Simulation summary

## Bi1 Nb1 O4 [I-4m2, no. 119], at 15 GPa
SevenNet-l3i5 (machine-learned potential) results
mean atomic volume: 15 Å^3/atom
measured: Bi1 Nb1 O4 (P-1) at ambient pressure: volume = 13.55 Å³/atom (diffraction)

## cubic perovskite LaAlO3, +1.5% uniaxial strain along [110]
GGA-PBE results
remark: doubtful
hole eff. mass (directional harmonic avg.): 0.919 m_e

## B2 Mn1 [P6/mmm, no. 191]
GGA-PBE results
net magnetic moment μ: 0.0 Bohr magnetons per atom
measured: saturation moment per atom = 0.0833 μB (AlB2 type, bulk magnetic measurements)

## Mo2 S1 Se3 [P-3m1, no. 164], -0.8% biaxial strain in the (0001) plane
PBE+D3(BJ) results
a-axis length: 3.218 angstrom
length of lattice vector c: 25.23 angstrom
ρ_calc: 6.764 g cm⁻³
mean distance to the closest neighbouring atom: 2.481 angstrom
distance from molybdenum to the closest atom in its first coordination shell: 2.406 angstrom
d_max from Mo to its first coordination shell: 2.524 angstrom

## Al1 Ga1 N2 [P3m1, no. 156], +2.4% biaxial strain in the (0001) plane
HSE06@PBE results
calculated lowest direct bandgap: 3.407 eV

## Mo1 Se4 W1, free-standing 2D crystal
MACE-MPA-0 (machine-learned potential) results
remark: without LO-TO splitting
top zone-centre optical mode: 317 cm-1

## Mo1 Se2 Te2 W1 [P3m1, no. 156]
optB88-vdW results
remark: doubtful: it includes the strain energy of another functional's geometry
formation energy: -0.3 eV per atom

## Bi1 Co1 O3 [R3c, no. 161], +2% biaxial strain in the (0001) plane
GGA-PBEsol results
a-axis length: 5.514 angstrom
length of lattice vector c: 12.60 angstrom
ρ_calc: 9.489 g cm⁻³
mean distance to the closest neighbouring atom: 2.031 angstrom
distance from cobalt to the closest atom in its first coordination shell: 1.947 angstrom
d_max from Co to its first coordination shell: 1.967 angstrom

## Al1 In1 N4 Sc2 [R-3m, no. 166], +2.4% biaxial strain in the (0001) plane
GGA-PBEsol results
hole eff. mass (directional harmonic avg.): 0.652 m_e
E_strain: 17.76 meV atom⁻¹
mean in-plane normal stress in the tension-positive convention: 10.73 GPa

## beta-tin Ge [I4_1/amd, no. 141]
r²SCAN results
density of states within about 0.2 eV of the Fermi energy: 0.362 states/eV per atom
average electron speed at the Fermi level: 14.42 10⁵ m/s

## bcc Fe [Im-3m, no. 229], started as bcc
GGA-PBEsol results
mean atomic volume: 11 Å^3/atom
measured: volume = 11.76 Å³/atom (298 K, diffraction)

## S1 Se3 Sn6 Te2 [C2/m, no. 12]
PET-MAD-S 1.6 (machine-learned potential) results
formation energy: -0.4 eV per atom

## Co3 Ru1 Si4 [R3, no. 146], +3.6% shear strain between [1-100] and [0001]
MACE-MPA-0 (machine-learned potential) results
E_strain: 5.716 meV atom⁻¹
τ_shear: 4.465 GPa

## Mg5 S4 Te1 [R-3m, no. 166]
DFT-LDA results
formation energy: -1.3 eV per atom

## C1 Hf1 Si1 Sn1 [P3m1, no. 156]
GGA-PBEsol results
mean atomic volume: 19 Å^3/atom

## SrNi3VO8 [R-3m]
r²SCAN results
largest local magnetic moment (spin contribution): 0.900 μB

## Mo1 Si4 W1 [P2, no. 3], +1% biaxial strain in the (100) plane
GGA-PBEsol results
a-axis length: 4.558 angstrom
b-axis length: 6.656 angstrom
length of lattice vector c: 8.017 angstrom
ρ_calc: 8.030 g cm⁻³
mean distance to the closest neighbouring atom: 2.574 angstrom
distance from tungsten to the closest atom in its first coordination shell: 2.588 angstrom

## Bi1 Fe2 In1 O6 [R3, no. 146]
GGA-PBE results
CBM effective mass: 1.35 m_e

## vacancy-ordered double perovskite Cs2PtCl6, +1.5% biaxial strain in the (001) plane, other dimensions held
GGA-PBEsol results
E_strain: 0.684 meV atom⁻¹
mean in-plane normal stress in the tension-positive convention: 0.369 GPa

## Br3 Cs2 I3 Sn1 [Fmm2, no. 42], +0.75% biaxial strain in the (001) plane
PET-MAD-S 1.6+D3(BJ) (machine-learned potential) results
mean atomic volume: 39 Å^3/atom

## MgMnO3 [R-3]
GGA-PBE results
remark: not the ground state
Hill shear modulus: 89.64 GPa
aggregate Young's modulus Y (VRH): 227.8 GPa
elastic tensor component C11: 314.6 GPa
elastic tensor component C12: 121.5 GPa
elastic tensor component C13: 91.55 GPa
elastic tensor component C33: 263.7 GPa

## Cu2 H2 Pd1 [I4/mmm, no. 139]
WC results
calculated VBM–CBM gap: 0.0 eV

## Ge4 S3 Sn4 Te9 [P1, no. 1]
DFT-LDA results
remark: doubtful: the gap is so narrow that the bands may be inverted
CBM effective mass: 0.31 m_e

## Al1 As1 B2 P2 [P3m1, no. 156]
PET-MAD-S 1.6 (machine-learned potential) results
Hill shear modulus: 87.14 GPa
aggregate Young's modulus Y (VRH): 207.0 GPa
elastic tensor component C11: 221.2 GPa
elastic tensor component C12: 38.78 GPa
elastic tensor component C13: 46.24 GPa
elastic tensor component C33: 300.8 GPa

## Al1 Ga1 Sb2 [Cm, no. 8], +1.5% uniaxial strain along [010]
PET-OMat-S+D3(BJ) (machine-learned potential) results
mean atomic volume: 29 Å^3/atom

## Mg1 S2 Sr1 [R-3m, no. 166], +1% uniaxial strain along [11-20]
WC results
calculated lowest direct bandgap: 2.852 eV

## Ag1 Cu1 In5 Sn1 [P4mm, no. 99], at 1 GPa
r²SCAN results
a-axis length: 3.172 angstrom
length of lattice vector c: 17.75 angstrom
ρ_calc: 8.033 g cm⁻³
mean distance to the closest neighbouring atom: 2.980 angstrom
distance from copper to the closest atom in its first coordination shell: 2.813 angstrom
d_max from Cu to its first coordination shell: 2.814 angstrom

## alpha-Zn3P2, -3% uniaxial strain along [110]
GGA-PBE results
mean atomic volume: 19 Å^3/atom
measured: unstrained Zn3P2 (P42/nmc): volume = 18.59 Å³/atom (diffraction)

## Ag3 Zn1 [R-3m, no. 166]
PET-OMat-S (machine-learned potential) results
mean atomic volume: 17 Å^3/atom

## γ-CuBr [F-43m]
GFN1-xTB (tight binding) results
hole eff. mass (directional harmonic avg.): 2.064 m_e
measured: hole mass = 1.4 m_e (weighted average)

## Mo2GaC MAX phase [P63/mmc], +1.5% biaxial strain in the (0001) plane
GGA-PBEsol results
a-axis length: 3.081 angstrom
length of lattice vector c: 12.85 angstrom
ρ_calc: 8.605 g cm⁻³
mean distance to the closest neighbouring atom: 2.266 angstrom
distance from molybdenum to the closest atom in its first coordination shell: 2.109 angstrom
d_max from Mo to its first coordination shell: 2.109 angstrom
measured: unstrained Mo2GaC (MAX phase, P63/mmc): a = 3.01, c = 13.18 Å; unstrained Mo2GaC (P63/mmc): density = 8.79 g/cm³ (theoretical density from lattice parameters)

## Ir2NiCuAl4 [Cmmm], +2.4% uniaxial strain along [010]
DFT-LDA results
calculated VBM–CBM gap: 0.0 eV